Within DFT (r2SCAN), HgCd2SSe2 in Imm2 is found to have a V/N of 27.9 Å3/atom.

Within PET-MAD-S 1.6 (machine-learned potential), SrAg2GeS3Se in P21 is found to have a Hill shear modulus of 16.31 GPa, a polycrystalline Young's modulus (Hill) of 43.21 GPa, a maximum phonon frequency at Γ (simulation cell) of 376.0 cm^-1, a total energy with respect to the P1-ordered phase of -0.840 meV/atom, a Hill-averaged Poisson ratio of 0.325 and an aggregate compressional wave velocity VP of 3.589 km/s.

Within DFT (r2SCAN), TiSi2-type TiGe2 (-1.5% axial strain in the [010] direction) is found to have a d_max from Ge to its first coordination shell of 2.898 angstrom and a mean lateral strain ε_lat of 0.126 %.

Within DFT (PBEsol), In8CuCoNi2 in #89 (at the lattice parameters of Ni2AgCuIn8) is found to have an elastic tensor component C33 of 87.14 GPa, an elastic tensor component C44 of 22.55 GPa, a Hill-averaged Poisson ratio of 0.337, an aggregate compressional wave velocity VP of 3.417 km/s, a speed of sound (shear waves, polycrystal) of 1.694 km/s and a θD from the mean sound velocity of 211.4 K.

Within Stillinger-Weber (force field), ZnHg3Se3Te in #6 is found to have a K0 of 53 GPa.

FeV in #129 was studied in r²SCAN-L (remark: doubtful), where its V/N equals 12.3 Å3/atom. Measurements on FeV (Pm-3m) find a volume of 12.32 Å³/atom (diffraction).

Bi3Hg4K in #123 was studied in PET-OMat-S (machine-learned potential), where its V/N equals 34.1 Å3/atom.

Within DFT (r2SCAN), Sc5Ge3 in #193 (+1.6% axial strain in the [1-100] direction) is found to have a cell length a of 8.025 angstrom, a lattice constant c of 5.885 angstrom, a ρ of 4.523 g/cc, a mean nearest-neighbour distance of 2.760 angstrom, a smallest first-neighbour distance of germanium of 2.722 angstrom and a d_max from Ge to its first coordination shell of 3.417 angstrom. As measured, unstrained Sc5Ge3 (hexagonal, P63/mcm) has a = 7.94, c = 5.88 Å.

Within hybrid DFT (HSE06), Hf2SSeTe2 in Pmm2 (at 1.5 GPa) is found to have a theoretical Eg of 0.00 eV.

Within DFT (PBEsol), ZnIn4P4O in R3m is found to have a theoretical Eg of 0.00 eV.

Within DFT (r2SCAN), Ca4RhAg3 in R-3m is found to have a cell length a of 5.109 angstrom, a lattice constant c of 24.99 angstrom, a ρ of 5.175 g/cc and a mean nearest-neighbour distance of 3.029 angstrom.

Within DFT (PBEsol), Zn2WHf5 in #139 (remark: doubtful: it relaxed to a cell whose proportions differ from the given one's by over 8%) is found to have a theoretical Eg of 0.00 eV.